Task: estimate the r2SCAN+D3(BJ) result for C substituting for S in CdI2-type SiS2 in P-3m1 (1 in 48).
Answer: calculated widest gap in the density of states around E<sub>F</sub> 0.947 eV and calculated energy gap between occupied and unoccupied states 0.947 eV

Q: What does HSE12s give for CaMgGe in No. 129?
A: The calculated bandgap is 0.43 eV.

Task: estimate the LDA result for Ba<sub>2</sub>SeH<sub>2</sub> in No. 139.
Answer: polycrystalline shear modulus in the Voigt-Reuss-Hill approximation 21.90 GPa, E<sub>Hill</sub> 56.60 GPa, Poisson's ratio ν<sub>H</sub> in the Hill approximation 0.292, polycrystalline longitudinal sound velocity 3.769 km s⁻¹, polycrystalline transverse sound velocity 2.042 km s⁻¹ and elastic Debye temperature θ<sub>D</sub> 240.4 K

Task: estimate the r2SCAN result for Rh4P4Se3S in R3.
Answer: ΔH<sub>f</sub> -0.76 eV atom⁻¹

Task: estimate the r2SCAN result for the (110) facet of TiTa<sub>2</sub>Ru<sub>4</sub>Al in No. 123 (d<sub>slab</sub> = 8.7 Å).
Answer: surface energy 2.47 J/m^2

Task: estimate the PET-MAD-S 1.6 (machine-learned potential) result for Mg<sub>5</sub>Rh<sub>6</sub>Cu in No. 71.
Answer: average volume per atom 14.3 A^3/atom

Q: What does r2SCAN give for a nanosheet of AsSe<sub>2</sub>?
A: The lattice constant a is 3.878 Å, the cell length b is 15.16 Å and the vertical height h between the lowest and highest atoms is 3.076 Å.

Task: estimate the HISS result for the (100) facet of CaMgSb<sub>2</sub> in No. 59 (d<sub>slab</sub> = 4.4 Å).
Answer: ionization energy 4.77 eV

Task: estimate the HSE06 result for Mo3Ge4Si2 in C2/m.
Answer: DOS within ~0.4 eV of E<sub>F</sub> 0.084 states/eV per atom

Task: estimate the PBEsol result for UIrSi<sub>3</sub> in No. 107.
Answer: lattice constant a 4.122 Å, cell length c 9.697 Å, density 10.37 g/cm³, average nearest-neighbor distance 2.467 Å and minimum distance between any two atoms 2.318 Å
As measured, it has a = 4.172, c = 9.96 Å (tetragonal BaNiSn3-type, powder X-ray diffraction).

Q: What does r2SCAN give for Br substituting for Te in Sr2OTe in Cmcm (1 in 8)?
A: The lattice constant a is 4.228 Å, the cell length b is 14.83 Å, the cell length c is 7.288 Å, the average bond length at the dopant site (17 nearest neighbors) is 3.851 Å and the volumetric strain based on volume per atom is 0.170 %.

Task: estimate the r2SCAN result for a substitutional Ni impurity at the Rh site (4-fold site) in Mg<sub>2</sub>Rh<sub>5</sub>AlB<sub>2</sub> in No. 127 (10% Ni substitution).
Answer: DOS within ~0.4 eV of E<sub>F</sub> 0.268 states/eV per atom

Q: What does LDA give for a sheet of TaSn3S6Se2 in Pm (2 layers)?
A: The DOS within ~0.2 eV of E<sub>F</sub> is 0.148 states/eV per atom.

Task: estimate the r2SCAN result for a substitutional Ni impurity at the Co site (14-fold site) in Hf<sub>2</sub>ZrCo<sub>3</sub> in No. 123 (sublattice concentration 1/12).
Answer: DOS within ~0.4 eV of E<sub>F</sub> 0.556 states/eV per atom, degree of spin polarisation around E<sub>F</sub> 43.97 %, total spin moment m<sub>s</sub> of the cell 10.36 Bohr magnetons and maximum spin magnetic moment on a single atom 1.464 Bohr magnetons

Q: What does PBEsol give for PbSnSSe in No. 160?
A: The lattice constant a is 4.188 Å and the cell length c is 41.06 Å.

Q: What does r2SCAN give for the neutral As vacancy (site 2 of 3) in La<sub>4</sub>As<sub>3</sub>Se in No. 13 (32-site supercell, all Δμ = 0 relative to the elemental phases)?
A: The formation energy is 4.39 eV.

Q: What does PET-OMat-S (machine-learned potential) give for Ti<sub>6</sub>CN<sub>3</sub> in No. 11?
A: The average volume per atom is 11.3 A^3/atom.

Task: estimate the LDA result for the (11-20) facet of Ba<sub>2</sub>SnTe<sub>3</sub> in No. 164 (d<sub>slab</sub> = 4.8 Å) (remark: doubtful: it includes the strain energy of another functional's geometry).
Answer: surface energy 0.44 J/m^2

Q: What does r2SCAN give for α-strontium metasilicate in No. 15?
A: The ΔH<sub>f</sub> is -3.27 eV atom⁻¹.
In the lab, it shows a formation enthalpy of -1601 kJ/mol (298 K).

Task: estimate the TM result for Ti5GeSi2 in Fmmm.
Answer: DOS within ~0.4 eV of E<sub>F</sub> 1.023 states/eV per atom

Q: What does SG4 give for the (11-20) surface of Be6NiZn in R-3m (5.5 Å film)?
A: The DOS within ~0.2 eV of E<sub>F</sub> is 0.374 states/eV per atom.

Task: estimate the r2SCAN result for Y substituting for Ca (18-fold site) in Ca3Mg7In4 in P-1 (1 in 6).
Answer: substitutional energy -0.15 eV

Task: estimate the rev-vdW-DF2 result for a neutral H interstitial in PdF5 in C2/c (36-atom cell).
Answer: DOS within ~0.4 eV of E<sub>F</sub> 0.799 states/eV per atom

Q: What does LDA give for a substitutional Ge impurity at the Si site in NiSiP<sub>2</sub> in No. 156 (sublattice concentration 1/9)?
A: The DOS within ~0.4 eV of E<sub>F</sub> is 0.375 states/eV per atom.

Task: estimate the LDA result for As<sub>3</sub>Se<sub>2</sub>SCl<sub>3</sub> in No. 146.
Answer: hole effective mass (harmonic mean over directions) 0.770 m0, polycrystalline shear modulus in the Voigt-Reuss-Hill approximation 20.31 GPa, E<sub>Hill</sub> 50.98 GPa, maximum phonon frequency at Γ (simulation cell) 313.1 1/cm, energy of mixing ΔE<sub>mix</sub> (reference states: AsSeCl and AsSCl, both in space group P3m1) 0.356 meV/atom and Poisson's ratio ν<sub>H</sub> in the Hill approximation 0.255

Q: What does mBEEF give for the (111) facet of VMo in No. 227 (d<sub>slab</sub> = 10.5 Å)?
A: The calculated bandgap is 0.00 eV.

Q: What does r2SCAN give for the (100) facet of ThPt<sub>2</sub> in No. 139 (d<sub>slab</sub> = 6.2 Å)?
A: The calculated bandgap is 0.00 eV.
When bulk ThPt2 (I4/mmm) is measured, the band gap is 0 eV (metallic, no gap).

Task: estimate the r2SCAN+rVV10 result for a substitutional N impurity at the O site (site 1 of 7) in ThTa<sub>2</sub>O<sub>7</sub> in No. 12 (sublattice concentration 1/28).
Answer: calculated widest gap in the density of states around E<sub>F</sub> 1.626 eV and calculated energy gap between occupied and unoccupied states 1.626 eV

Task: estimate the HISS+SOC result for the (100) surface of SrLaAgSe3 in P21/m (15.3 Å film) (remark: doubtful: it includes the strain energy of another functional's geometry).
Answer: surface energy 0.72 J/m^2

Q: What does r2SCAN give for B substituting for C in MgCN2 in P63/mmc (25% B)?
A: The lattice constant a is 3.244 Å, the cell length c is 9.581 Å, the average bond length at the dopant site (2 nearest neighbors) is 1.326 Å and the volumetric strain based on volume per atom is 0.517 %.

Task: estimate the HSE06 result for a substitutional O impurity at the F site in Hg<sub>3</sub>S<sub>2</sub>F<sub>2</sub> in No. 199 (12.5% O substitution).
Answer: total spin moment m<sub>s</sub> of the cell 1 Bohr magnetons and maximum spin magnetic moment on a single atom 0.661 Bohr magnetons

Task: estimate the PBEsol result for Fr<sub>2</sub>HgF<sub>2</sub>Cl<sub>2</sub> in No. 139.
Answer: electron band mass 0.49 m0